Simulation summary

rhombohedral Hf₂Mo₂C₃ (R3m, No. 160), +2% (11-20) biaxial strain by PET-MAD-S 1.6 (machine-learned potential) -> volume 12.9 Å³ per atom
tetragonal BaSrTi₂O₆ (P4/mmm, No. 123), at 12 GPa by DFT (PBE) -> volume 11.9 Å³ per atom
orthorhombic InGa₂AlSb₄ (Pmm2, No. 25) by r2SCAN meta-GGA -> volume 30.5 Å³ per atom
TiGeO4 (Cmmm), -0.8% biaxial strain in the (001) plane by rigid-ion Morse (force field) -> volume 9.8 Å³ per atom
trigonal Cd₅HgS₃Te₃ (P3m1, No. 156), -1% (11-20) biaxial strain by MACE-MPA-0 (machine-learned potential) -> volume 31.3 Å³ per atom
hexagonal ordered Mg₀.₅Zn₀.₅Se (P6₃mc, No. 186), +1.2% (0001) biaxial strain by DFT (PBE) -> volume 25.6 Å³ per atom
tetragonal CoAgAl₂ (P4/mmm, No. 123), ε_[001] = +2%, uniaxial by MACE-MPA-0 (machine-learned potential) -> volume 13.9 Å³ per atom
trigonal ordered MoSe₀.₂₅Te₁.₇₅ (P3m1, No. 156), +1.5% (0001) biaxial strain by rev-vdW-DF2 -> volume 25.3 Å³ per atom
orthorhombic ordered Ge₀.₂₅Si₀.₇₅O₂ (Cmmm, No. 65), -1.6% (001) biaxial strain by DFT-LDA -> volume 7.9 Å³ per atom
hexagonal diamond Sn (P63/mmc), started as P63/mmc by GFN1-xTB (tight binding) -> volume 34.5 Å³ per atom [lab value: Sn (I41/amd): volume 27.06 Å³/atom (298 K, diffraction)]
hexagonal Na₃Sb, +0.75% (0001) biaxial strain by PET-OMAD-S (machine-learned potential) -> volume 29.3 Å³ per atom [lab value: unstrained Na3Sb (P63/mmc): volume 29.48 Å³/atom (diffraction)]
orthorhombic In₃Al₃AsSb₅ (Pmm2, No. 25), +1% (001) biaxial strain by r2SCAN meta-GGA -> volume 31.3 Å³ per atom